HSE06@PBE gives BiTlRb2Cl6 (space group Fm-3m) a calculated band gap of 2.38 eV.

rev-vdW-DF2 predicts that FeCuOSe (space group P4/nmm) (on the lattice of CuFeOS) has a calculated band gap of 0.00 eV.

HSE03 gives wurtzite AlN (space group P63mc) a calculated band gap of 5.29 eV. Experiment gives AlN (P63mc) a band gap of 6.3 eV (hexagonal).

optB88-vdW predicts that Sn3CuO4 (space group P4mm) (+3% biaxial strain in the (001) plane, other dimensions held) has a calculated band gap of 0.00 eV.

HSE06@PBE gives ZnCs4PAs (space group R3m) a calculated band gap of 1.40 eV.

r2SCAN gives AlInNSb (space group R3m) (-1% biaxial strain in the (0001) plane) a calculated band gap of 0.00 eV.

PBE gives ZrHf3O8 (space group P-4m2) (+3% biaxial strain in the (110) plane) a calculated band gap of 4.20 eV.

PBEsol predicts that Mg2SrN2 (space group P-3m1) (-1.2% biaxial strain in the (0001) plane) has a calculated band gap of 1.70 eV.

LDA predicts that Sc2ZnSiO6 (space group I4/m) has a calculated band gap of 2.00 eV.

rSCAN predicts that Zn2PCl (space group P3m1) has a calculated band gap of 0.00 eV.

GW (G0W0 from PBE) predicts that wurtzite ZnO (space group P63mc) has a calculated band gap of 1.87 eV. When it is measured, the band gap is 3.3 eV (298 K).

PBEsol0 predicts that HgCdSe2 (space group P-4m2) has a calculated band gap of 0.90 eV.

GW (G0W0 from PBE) gives half-Heusler SnNiHf (remark: doubtful: the step to a band edge, which was taken from another method's bands, may not hold here) a calculated band gap of 0.94 eV. When SnNiHf (F-43m) is measured, the band gap is 0.49 eV (roughly, above 200 K, from the activation of conduction, on a single crystal).

HSE06@PBE gives GeO2 (space group C2221) (+1% biaxial strain in the (001) plane) a calculated band gap of 5.33 eV. Measurements on unstrained GeO2 (rutile, P42/mnm) find a band gap of 4.6 eV (single crystal, spectroscopic ellipsometry).

HSE06 gives GaInAsSb (space group P3m1) a calculated band gap of 0.00 eV.

LDA predicts that Al2InSb3 (space group P3m1) has a calculated band gap of 0.34 eV.

r2SCAN predicts that Al3In5N8 (space group C2/m) (-0.5% biaxial strain in the (010) plane) has a calculated band gap of 1.72 eV.

PBE predicts that AlInGaScO6 (space group Cm) has a calculated band gap of 3.03 eV.

r2SCAN gives AlOsBa2Se6 (space group Fm-3m) a calculated band gap of 0.00 eV.

PBEsol gives wurtzite HgTe (space group P63mc) (started as wurtzite) a calculated band gap of 0.00 eV. Experimentally, HgTe (F-43m) has a band gap of 0 eV (a semimetal, at an unstated temperature).

PBE+D3(BJ) predicts that Zr3Se2S4 (space group P-1) (on the lattice of Sn3Se2S4) has a calculated band gap of 0.55 eV.

RPBE gives AsSbSTe2 (space group Cm) a calculated band gap of 0.27 eV.

BLYP gives a nanosheet of PbVPCl (on the lattice of TaPbPCl) a calculated band gap of 0.00 eV.

HSE06@PBE predicts that Mg3P2 (space group Pn-3m) has a calculated band gap of 1.80 eV. Experiment gives Mg3P2 (Ia-3) a band gap of 1.6 eV (approximate value).